{"compound": "NaC (disodium acetylide)", "space_group": "Immm, orthorhombic", "system": "(010) slab, slab thickness = 16.2 Å", "method": "r2SCAN+D3(BJ)", "electron affinity [eV]": 2.0}
{"compound": "FeNa2O4Tl", "space_group": "P2/m, monoclinic", "method": "PBEsol+U", "maximum site-projected spin moment [μB]": 4.258}
{"compound": "Au2EuGe2(100) surface", "space_group": "I4/mmm, tetragonal", "system": "slab thickness = 6.6 Å", "method": "PBEsol", "avg. NN distance rNN [Å]": 2.691, "separation of the film's two opposite outermost atomic planes [Å]": 4.913, "minimum distance between any two atoms [Å]": 2.530}
{"compound": "Zn15CdS10Te6", "space_group": "Cm", "system": "close pair", "method": "r2SCANh", "remark": "doubtful: it includes the strain energy of another functional's geometry", "pairwise interaction energy ΔE_int (positive = repulsive) [eV]": -0.014}
{"compound": "Ge2SnZr5", "space_group": "Fmmm, orthorhombic", "system": "gallium-on-tin substitution (Ga_Sn), 1 in every 4 substituted", "method": "HSE12s", "density of states within about 0.4 eV of the Fermi energy [states/eV per atom]": 0.784}
{"compound": "Mg2Ag3Cd3", "space_group": "P-6m2", "system": "Au substituting for Cd, 1 in 9", "method": "r²SCAN", "substitutional energy [eV]": -0.7}
{"compound": "Sn2GeSi", "space_group": "I-42d", "method": "HSE06", "length of lattice vector a [Å]": 6.066, "cell parameter along the c axis [Å]": 12.13, "density [g/cc]": 5.032, "avg. NN distance rNN [Å]": 2.616, "minimum interatomic distance excluding H atoms [Å]": 2.605}
{"compound": "tetradymite-type Bi2Se2Te", "method": "LDA", "calculated maximum gap around the Fermi energy [eV]": 0.385, "calculated HOMO-LUMO energy gap ΔEHL [eV]": 0.385, "experimental value": "Bi2Se2Te (alloy, R-3m): band gap 0.25 eV (ARPES at 10-80 K)"}
{"compound": "CrZn3Zr4(110) surface", "space_group": "P4/mmm, tetragonal", "system": "slab thickness = 6.9 Å", "method": "r²SCAN", "remark": "doubtful", "work function Φ [eV]": 4.1}
{"compound": "AlCr3Mn2Se8", "space_group": "R-3m, rhombohedral", "method": "PBEsol+DMFT", "largest long-lived d-shell local moment in the paramagnetic state [μB]": 4.753, "max. d-shell μ_inst [μB]": 4.781}
{"compound": "AlCu12Ge3", "space_group": "Im-3m, cubic", "method": "WC", "calculated energy gap [eV]": 0.0}
{"compound": "Al2HfTa2(100) surface", "space_group": "P4/mbm, tetragonal", "system": "slab thickness = 10.7 Å", "method": "HSE06", "remark": "doubtful: it includes the strain energy of another functional's geometry", "specific surface energy [J m⁻²]": 2.8}
{"compound": "Y5SbBi4", "space_group": "Immm", "system": "neutral Bi vacancy (site 2 of 2), 30-atom cell", "method": "r²SCAN", "density of states within about 0.4 eV of the Fermi energy [states/eV per atom]": 0.222}
{"compound": "CdCl6KSb", "space_group": "P312, trigonal", "method": "MACE-MPA-0 (machine-learned potential)", "elastic constant C44 [GPa]": 4.70, "ν_VRH": 0.325, "polycrystalline longitudinal sound velocity [km/s]": 2.741, "polycrystalline shear wave velocity [km/s]": 1.395, "θD^el [K]": 145.1}
{"compound": "Hf3Se8Ti", "space_group": "P-3m1, trigonal", "system": "bromine-on-selenium substitution (Br_Se) (site 3 of 4), 1 in every 24 substituted", "method": "r²SCAN", "remark": "doubtful: it includes the strain energy of another functional's geometry", "substitutional energy [eV]": -0.6}
{"compound": "V6Mo", "space_group": "R-3", "method": "MACE-MPA-0 (machine-learned potential)", "lowest optical phonon frequency at Γ (imaginary shown as negative) [cm⁻¹]": 157.6}
{"compound": "Sc4TiMnNi6", "space_group": "P-3m1", "method": "SCAN+rVV10", "cell volume per atom [Å^3/atom]": 14}
{"compound": "Cu2O4Sc", "space_group": "C2/c, monoclinic", "system": "zirconium-on-scandium substitution (Zr_Sc), 1 in every 4 substituted", "method": "GAM", "remark": "doubtful: the cells may differ in a second way, such as a distortion that only some of them made, so their differences needn't come from the stated change", "density of states within about 0.4 eV of the Fermi energy [states/eV per atom]": 0.396}
{"compound": "PbCd3S4", "space_group": "Pm", "system": "As substituting for S (next to 3 Cd), 1 in 16", "method": "HSE06", "calculated HOMO-LUMO energy gap ΔEHL [eV]": 0.726, "net spin magnetisation per cell [μB]": 1, "maximum site-projected spin moment [μB]": 0.279}
{"compound": "Sr2Cu2SSeF2", "space_group": "P4mm", "system": "neutral Cu-on-Se antisite, 32-atom cell", "method": "r²SCAN", "maximum site-projected spin moment [μB]": 0.064}
{"compound": "Al4AsInSb4(11-20) surface", "space_group": "R3m, rhombohedral", "system": "slab thickness = 6.5 Å", "method": "r2SCAN+D3(BJ)-ATM", "electron affinity [eV]": 4.8}
{"compound": "AsCuO4(110) surface", "space_group": "I41md, tetragonal", "system": "slab thickness = 4.5 Å", "method": "PBEsol+U", "remark": "doubtful: it includes the strain energy of another functional's geometry", "specific surface energy [J m⁻²]": 0.3}
{"compound": "VPdAu", "space_group": "I4mm", "method": "PBEsol", "lowest optical phonon frequency at Γ (imaginary shown as negative) [cm⁻¹]": 98.71}
{"compound": "Pd2AuBi4", "space_group": "R-3m", "method": "MACE-MPA-0 (machine-learned potential)", "cell volume per atom [Å^3/atom]": 26}
{"compound": "Pt4Ta3", "system": "(110)-oriented film, approx. thickness 7 Å, Ti instead of the outermost Ta", "method": "EV93", "density of states within about 0.2 eV of the Fermi energy [states/eV per atom]": 0.576}
{"compound": "Cu5Rh", "space_group": "Cmmm, orthorhombic", "method": "PBEsol", "remark": "without LO-TO splitting", "top zone-centre optical mode [cm⁻¹]": 262}
{"compound": "CaGaSiZn2", "space_group": "I-4m2, tetragonal", "system": "cadmium-on-gallium substitution (Cd_Ga), 1 in every 5 substituted", "method": "r²SCAN", "substitutional energy [eV]": 0.4}
{"compound": "Cd4SSe5Sn4Te2", "space_group": "I4mm, tetragonal", "method": "PBEsol", "density of states within about 0.4 eV of the Fermi energy [states/eV per atom]": 0.210, "ΔE_mix vs. P4mm Cd2Sn2Se3Te and P4mm Cd2Sn2S3Te [meV/atom]": 3.031}
{"compound": "OSc6Sn2", "system": "(0001)-oriented film, thickness: approx. 10 Å, indexing: ordered cell, substitution: Ga for outermost Sc", "method": "PBEsol", "avg. NN distance rNN [Å]": 2.466, "geometric thickness (center to center of the outermost atoms) [Å]": 8.076, "substituent–host NN distance in the slab [Å]": 2.720}
{"compound": "Se3Te5Zr4", "space_group": "Pm, monoclinic", "system": "nanosheet, 2L", "method": "LDA", "calculated energy gap [eV]": 0.0}
{"compound": "Hf5Se7Te3", "space_group": "P3m1, trigonal", "system": "vanadium-on-hafnium substitution (site 5 of 5), 1 in every 15 substituted", "method": "BEEF-vdW", "density of states within about 0.4 eV of the Fermi energy [states/eV per atom]": 0.248, "spin polarisation in the vicinity of the Fermi level [%]": 25.22, "net spin magnetisation per cell [μB]": 1.577, "maximum site-projected spin moment [μB]": 1.741}
{"compound": "Br3InMg(010) surface", "space_group": "Pnma, orthorhombic", "system": "slab thickness = 7.8 Å", "method": "r2SCAN+rVV10", "electron affinity [eV]": 2.9}